Computed values

Au3Cd2 (space group C2/m); revPBE; calculated band gap 0.00 eV
γ-SnF2 (space group P41212), (101) surface, 8.6 Å film; hybrid DFT (HSE06); calculated band gap 4.39 eV
orthorhombic GaAl2P2N (space group Imm2), (100) surface plane, film 7.2 angstroms in thickness; PBE0@PBE; calculated band gap 2.24 eV
indium monosulfide, nanosheet; HSEsol; calculated band gap 2.80 eV
monoclinic HfZrBr4Cl4 (space group P2); rVV10; calculated band gap 2.85 eV
3R-tungsten disulfide (space group R3m), nanosheet, number of layers: 2; PBE0@PBE; calculated band gap 2.57 eV; vs lab value: WS2 (R3m): optical gap 2.0 eV (nanostructure, 1 layer, 295 K, photoluminescence)
tetragonal SrHfO3 (space group I4/mcm), (100) surface, 11.4 Å film; DFT (PBE); calculated band gap 3.95 eV; vs lab value: bulk SrHfO3 (cubic perovskite, Pm-3m): band gap 6.1 eV
BiSbS3 (space group Cm); r²SCAN+D3(BJ); calculated band gap 1.16 eV